DFT results

With LDA, we obtain for C54 TiSi$_{2}$ (remark: doubtful: it includes the strain energy of another functional's geometry) an enthalpy of formation of -0.65 eV atom⁻¹. In experiments on it, the formation enthalpy is -170 kJ/mol (give or take 0.029, by high-temperature calorimetry).
With vdW-DF-cx, we obtain for C3 Hf1 Ta2 (#139) (remark: doubtful: it includes the strain energy of another functional's geometry) an enthalpy of formation of -0.84 eV atom⁻¹.
Calculations on La1 Nd1 O7 Zr2 (#74) with PBEsol yield an enthalpy of formation of -3.58 eV atom⁻¹.
Calculations on pyrochlore Ca$_{2}$Ta$_{2}$O$_{7}$ with SCAN (remark: doubtful: it includes the strain energy of another functional's geometry) yield an enthalpy of formation of -3.34 eV atom⁻¹.
With PET-OMat-S+D3(BJ) (machine-learned potential), we obtain for Hg1 Pb1 Te2 (#160) an enthalpy of formation of -0.05 eV atom⁻¹.
With PET-MAD-S 1.6 (machine-learned potential), we obtain for a 2D slab of Hf1 Se1 Te1 (#156) (1L) (remark: doubtful: it includes the strain energy of another functional's geometry) an enthalpy of formation of -1.24 eV atom⁻¹.
With r2SCAN, we obtain for a 2D slab of Mo1 Nb1 S4 (#8) (1L) (remark: doubtful: it includes the strain energy of another functional's geometry) an enthalpy of formation of -1.08 eV atom⁻¹.
Calculations on a sheet of MoTeSe (C2/m) (1 layer) with r2SCAN+D3(BJ) yield an enthalpy of formation of -0.43 eV atom⁻¹.
Calculations on a sheet of SnSSe (Cm) (1 layer) with r2SCAN+D3(BJ) yield an enthalpy of formation of -0.43 eV atom⁻¹.
With SCAN, we obtain for La2CoNi7Zn2 (P-6m2) (remark: doubtful: it includes the strain energy of another functional's geometry) an enthalpy of formation of -0.25 eV atom⁻¹.
Calculations on Nb1 O6 Pb2 Sc1 (#38) with r2SCAN (remark: doubtful: it includes the strain energy of another functional's geometry) yield an enthalpy of formation of -2.53 eV atom⁻¹.
With optB86b-vdW, we obtain for orthorhombic GeS (Pnma) (remark: doubtful: it includes the strain energy of another functional's geometry) an enthalpy of formation of -0.43 eV atom⁻¹. When it is measured, the formation enthalpy is -69 kJ/mol (298 K).
Calculations on ordered Hf$_{0.8}$Ti$_{0.2}$N (#139) with PBEsol yield an enthalpy of formation of -1.87 eV atom⁻¹.
Calculations on Bi1 Sb1 Sn1 Te4 (#12) with rVV10 yield an enthalpy of formation of -0.21 eV atom⁻¹.
Calculations on Pt3PdBi8 (R-3) with MACE-MPA-0 (machine-learned potential) yield an enthalpy of formation of -0.26 eV atom⁻¹.
Calculations on Ge3 Ni2 Pd1 Pt1 Si1 (#6) with PET-OMat-S (machine-learned potential) yield an enthalpy of formation of -0.40 eV atom⁻¹.
With PET-OMat-S (machine-learned potential), we obtain for ordered Sn$_{0.25}$Ge$_{0.75}$Se$_{0.5}$Te$_{0.5}$ (#8) an enthalpy of formation of -0.20 eV atom⁻¹.
With PBE, we obtain for K1 Nb1 O3 (#148) an enthalpy of formation of -2.56 eV atom⁻¹. Measurements on K1 Nb1 O3 (orthorhombic perovskite, Amm2) find a formation enthalpy of -1336 kJ/mol (powder, 298 K, oxide melt solution calorimetry with thermochemical cycle).
Calculations on Al2 Co1 Ni1 (#123) with PBEsol yield an enthalpy of formation of -0.63 eV atom⁻¹.
With PBEsol, we obtain for Al1 La1 O3 (#74) an enthalpy of formation of -3.40 eV atom⁻¹. Experimentally, Al1 La1 O3 (perovskite, R-3c) has a formation enthalpy of -1801.6 kJ/mol (298 K).
Calculations on ordered SnS$_{0.5}$Se$_{1.5}$ (#6) with PET-MAD-S 1.6+D3(BJ) (machine-learned potential) yield an enthalpy of formation of -0.47 eV atom⁻¹.
Calculations on ordered SnS$_{1.5}$Te$_{0.25}$Se$_{0.25}$ (#160) with MACE-MPA-0+D3(BJ) (machine-learned potential) yield an enthalpy of formation of -0.47 eV atom⁻¹.
Calculations on ordered Mg$_{0.5}$Cd$_{0.5}$S (#166) with PBE yield an enthalpy of formation of -0.95 eV atom⁻¹.
With rev-vdW-DF2, we obtain for scacchite (MnCl$_{2}$) (remark: not the ground state) an enthalpy of formation of -1.17 eV atom⁻¹. In the lab, it shows a formation enthalpy of -488.8 kJ/mol (298 K).